| formula | functional | maximum local moment m_max [μ_B] | μ_0M_s [T] | absolute value of the spin polarization at E_F [%] | magnetic energy difference ΔE = E_other − E_FM (lowest-energy other order) [meV per magnetic atom] | measured |
|---|---|---|---|---|---|---|
| half-Heusler CuMnSb | r2SCAN | 4.19 | 0.00 | 0.0 | -46 | ordered moment = 3.95 μB (cubic half-Heusler, for Mn) |